When the (010) Pt2GeBi surface in Pbcm (3.6-Å-thick slab) is calculated with DFT (PBEsol), the average nearest-neighbor distance is 2.540 angstrom, the z_max − z_min of the slab's atomic positions is 2.410 angstrom and the min. internuclear distance is 2.440 angstrom.

When Va(Ta) (q = 0) (site 1 of 2) in HfTa4VC4 in R-3m (40-atom supercell, elemental reference states) is calculated with DFT (r2SCAN), the E_f is 5.76 eV.

When Sn(Bi) in BaCuBi in P63/mmc (substituted fraction x = 1/8) is calculated with DFT (PBEsol), the substitution energy E_sub is 0.45 eV.

When Va(W) (q = 0) in WNi2 in Immm (supercell of 27 atoms) is calculated with r²SCAN+rVV10, the N(E) within ~0.4 eV of EF is 0.650 states/eV per atom.

When NbPt3 in Pmmn is calculated with MS-B86bl, the N(E) within ~0.2 eV of EF is 0.601 states/eV per atom.

When Fe2CoB2 in P4/mbm is calculated with hybrid DFT (HSE06), the computed bandgap is 0.00 eV.

We ran DFT (r2SCAN) on the (110) Rh2CuAl surface in Fm-3m (10.4-Å-thick slab) and found that its average nearest-neighbor distance is 2.527 angstrom, its z_max − z_min of the slab's atomic positions is 8.518 angstrom and its min. internuclear distance is 2.499 angstrom.

We ran hybrid DFT (HSE06) on Va(Ca) (q = 0) (next to 3 Ca, 12 Ni and 1 Y) in Ca3YNi8 in Cm (supercell of 36 atoms) and found that its N(E) within ~0.4 eV of EF is 0.448 states/eV per atom.

When Va(Sb) (q = 0) in Ti4N2PSb in P-6m2 (32-atom supercell, elemental reference states) is calculated with PET-MAD-S 1.6 (machine-learned potential), the E_f is 0.79 eV.

When BaAg2BiP in P4/nmm is calculated with r²SCAN+SOC, the N(E) within ~0.4 eV of EF is 0.240 states/eV per atom.

Measurements on CdTe (F-43m) find a volume of 34.01 Å³/atom (diffraction). We ran DFT-LDA on NaCl-type cadmium telluride and found that its cell volume per atom is 25.9 Å3/atom.

When B(i) (q = 0) in Pt3Cu4 in R3 (28-site supercell, μ_Pt at the Pt-rich limit) is calculated with DFT (PBEsol), the E_f is 0.34 eV.

When the (110) Ru3Ir2NiAl2 surface in P4/mmm (3.9-Å-thick slab) is calculated with DFT (PBEsol), the vacuum work function is 4.97 eV.

When Sr4AsPClBr in P2/m is calculated with hybrid DFT (HSE06), the enthalpy of formation is -1.78 eV per atom.

We ran HSE12s on La2Ir4InGa3 in P-4m2 and found that its elastic constant C33 is 207.1 GPa, its elastic constant C44 is 32.33 GPa and its VRH Poisson's ratio is 0.372.

We ran hybrid DFT (HSE06) on NpPd5Al2 in I4/mmm (remark: not the ground state) and found that its N(E) within ~0.4 eV of EF is 0.371 states/eV per atom, its near-EF spin polarization is 48.91 % and its maximum atom-resolved spin moment is 3.201 μ_B.

When Ge(Pt) (next to 11 Pt and 1 Ti) in TiPt8 in I4/mmm (dopant: Ge, 2.5%) is calculated with DFT (r2SCAN), the lattice parameter a is 8.371 angstrom, the lattice parameter c is 3.895 angstrom, the ⟨dNN⟩ (dopant site, 12-fold coordination) is 2.780 angstrom and the relative change in volume per atom is 0.047 %.

When Au(Mg) (q = 0) (11-fold site) in Mg4Au2Zn in R-3m (28-atom supercell, elemental reference states) is calculated with r²SCAN+D3(BJ), the E_f is 0.22 eV.

When Ba2CaS3 in Immm is calculated with DFT (r2SCAN), the enthalpy of formation is -2.38 eV per atom.

When the (100) surface of Mn4Co3Ni in I4/mmm (4.0 Å film) is calculated with DFT (r2SCAN), the vacuum work function is 4.40 eV.

We ran DFT (PBEsol) on Co5Pt6Ni in Immm and found that its cell volume per atom is 12.9 Å3/atom.

When Va(Mg) (q = 0) (8-fold site) in Mg3Pd4Sb in R-3m (32-atom supercell, elemental reference states) is calculated with PET-OMAD-S (machine-learned potential), the E_f is 2.43 eV.

We ran DFT (r2SCAN) on Ni(Ti) (q = 0) in BaTiNiAs2 in I-4m2 (supercell of 25 atoms) and found that its mean outward NN displacement Δr around the defect is -0.088 angstrom and its maximum host-atom displacement is 0.108 angstrom.

We ran hybrid DFT (HSE06) on the (11-20) surface of Rh2Zn4GeSi in P-6m2 (8.1 Å film) (remark: doubtful: the cells may differ in a second way, such as a distortion that only some of them made, so their differences needn't come from the stated change) and found that its N(E) within ~0.2 eV of EF is 0.187 states/eV per atom.